DFT results

CdS (space group No. 186) by PET-MAD-S 1.6 (machine-learned potential) → volume per atom 25.4 Å^3/atom [lab value: CdS (F-43m): volume = 24.81 Å³/atom (diffraction)]
Pd$_{3}$Au$_{3}$Sn$_{2}$ (space group No. 25), -0.8% biaxial strain parallel to (001) by PBEsol → volume per atom 17.0 Å^3/atom
Mg$_{2}$EuCu$_{9}$ (space group No. 194) by LDA → volume per atom 13.8 Å^3/atom
ordered Hf$_{0.5}$Zr$_{0.5}$TaS$_{4}$ (space group No. 10), -3% strain along the [010] axis, no transverse cell relaxation by PBE+D3(BJ) → D(E) averaged from about 0.4 eV below to about 0.4 eV above E$_{F}$ 0.324 states/eV per atom, total energy per atom referenced to zero strain 9.878 meV per atom, uniaxial normal stress (compression negative) -5.449 GPa